First-principles data

| compound | space group | case | theory | result | measured |
|---|---|---|---|---|---|
| C₁₆H₁₁BrO | P2₁/c, #14 | - | rVV10 | average volume per atom 10.3 Å3/atom | volume = 10.64 Å³/atom (153 K, diffraction) |
| Pd6Co | C2/m | on the lattice of Pd6Pt | HSE06 | electronic density of states near the Fermi level (within about 0.2 eV) 0.483 states/eV per atom; spin polarization near EF -49.32 %; maximum site-projected spin moment 2.596 μ_B | - |
| MgSc2O | R-3m | - | BLYP | average volume per atom 17.8 Å3/atom | - |
| Al₂CrRh₄Ru | P4/mmm, #123 | - | BEEF-vdW | formation energy per atom -0.45 eV atom⁻¹ | - |
| Ag₆InMg₅ | Immm, #71 | - | PET-MAD-S 1.6 (machine-learned potential) | formation energy per atom -0.20 eV atom⁻¹ | - |
| Ga4Se3S | Cm | - | rev-vdW-DF2 | mh* (harmonic average over directions) 0.247 m₀ | - |
| O₄SbTa | Cmc2₁, #36 | - | HSE06 | computed minimum direct band gap 3.687 eV | O4SbTa (Pna21): band gap = 3.7 eV (powder, diffuse reflectance) |
| FeO₆Pb₂Zn | R3, #146 | using the FeZnSn₂O₆ cell parameters | r²SCAN | mean NN distance 1.984 angstrom; avg. NN distance at the Pb site (6 neighbors) 2.321 angstrom | - |
| Rb₂Se₅Si₂ | C2/c, #15 | -3.6% (001) biaxial strain | HSE06 | average volume per atom 33.1 Å3/atom | - |
| NbW3S2Se6 | P-6m2 | - | rev-vdW-DF2 | formation energy per atom -0.71 eV atom⁻¹ | - |
| ordered SnMgSe₀.₅Te₁.₅ | P3m1, #156 | - | rev-vdW-DF2 | computed band-gap energy 0.19 eV | - |
| AlAsIn₃N₃ | P3m1, #156 | - | PET-OMat-S (machine-learned potential) | formation energy per atom -0.12 eV atom⁻¹ | - |